Crystal, Symmetry, System, Functional, Remark, Result, measured
Mg4SnSiGe2O12, #1, -, TPSS, doubtful: it includes the strain energy of another functional's geometry, "E_mix (ref. Mg2SnGeO6 and Mg2SiGeO6, both Cm) -20.97 meV per atom", -
HfSnS2Se2, -, two-dimensional structure, LDA, -, average DOS within approximately ±0.4 eV of the Fermi level 0.322 states/eV per atom, -
Hf2ZrSe3Te3, -, "As_Te (site 1 of 3) in a sheet, 11.1% As-doped", PBEsol, -, thickness between the outermost atoms 3.692 Å; mean dopant–neighbour distance over the 3 closest atoms 2.616 Å; areal strain based on area per atom -0.357 %, -
rock salt NbC, #225, -, PBE, -, mean atomic volume 11.4 Å3/atom, volume 11.16 Å³/atom (diffraction)
Hg3ZnSeSTe2, Cm, -, Stillinger-Weber (force field), -, "Voigt–Reuss–Hill shear modulus 18.11 GPa; Young's modulus (Voigt–Reuss–Hill average) 48.91 GPa; frequency of the highest optical mode at Γ in the computed cell 401.1 cm-1; E_mix (ref. Hg3ZnSe2Te2 and Hg3ZnS2Te2, both Cm) 3.462 meV per atom; isotropic Poisson ratio (VRH) 0.350; longitudinal wave velocity of the polycrystalline aggregate 3.226 km/s", -
InAl4N5, #160, -, PBEsol, -, unit-cell parameter a 3.173 Å; c-axis length 39.28 Å, -
In4AlGaSe6, -, sheet, PBEsol, doubtful, ionisation energy 5.98 eV, -
GeSi9, #160, -, GFN1-xTB (tight binding), -, bulk modulus K 83 GPa, -
BaAg2S2, #164, "(11-20) facet, 8.8 Å thick", PBE, -, specific surface energy 0.39 J/m^2, -
PdNi, #166, "In_Pd, 12.5% In-doped", PBEsol, doubtful, M_tot per cell 6.418 Bohr magnetons, -
orthorhombic PtSi, -, -, PBEsol, -, ΔHf -0.71 eV per atom, formation enthalpy -120 kJ/mol (298.15 K)
rock-salt YSb, Fm-3m, "(110) surface, 10.8 Å film", PBEsol, -, work function Φ 4.06 eV, -
RhNiAs, #129, "(100) facet, 5.3 Å thick", PBEsol, -, specific surface energy 1.75 J/m^2, -
SnGe7, R3m, "neutral Ge vacancy (site 1 of 7), 32-atom cell, Sn-rich", r²SCAN, -, formation energy 1.49 eV, -
Bi2BrI2Cl3, -, two-dimensional structure, PBEsol, doubtful, ionisation energy 7.06 eV, -
MnO, -, "(001) film, about 11 Å thick, with Co for the outermost Mn", PBEsol, -, work function Φ 3.84 eV, -